Compound & Space group & measured & Method & Bulk modulus B [GPa] \\
\hline
intermetallic La$_8$Ir$_5$Ag & #82 & - & r²SCAN & 65 \\
YCu$_2$Si$_2$ (yttrium copper silicide) & #139 & - & r²SCAN & 125 \\
C40 TaSi$_2$ & #181 & bulk modulus = 192.5 GPa (295 K, resonant ultrasound spectroscopy) & r²SCAN & 196 \\
Hf$_4$GaC$_2$ (hafnium gallium carbide) & #63 & - & r²SCAN & 175 \\
MgNi$_2$O$_3$ (magnesium nickel oxide) & #71 & - & r2SCAN+rVV10 & 204 \\
Ni$_9$SnSi$_2$ (nickel tin silicide) & #123 & - & r²SCAN & 218 \\
W$_2$B (tungsten boride) & #140 & - & r²SCAN & 348 \\
orthorhombic Cr$_2$B & - & - & GGA-PBEsol & 316 \\
intermetallic SrTa$_2$Ir$_2$ & #139 & - & r²SCAN & 142 \\
Hf$_3$SnO$_8$ (hafnium tin oxide) & #2 & - & r²SCAN & 201 \\
Ca$_2$AsI & #166 & - & r2SCAN+rVV10 & 36 \\
Cd$_3$Te$_2$S & #156 & - & r²SCAN & 45 \\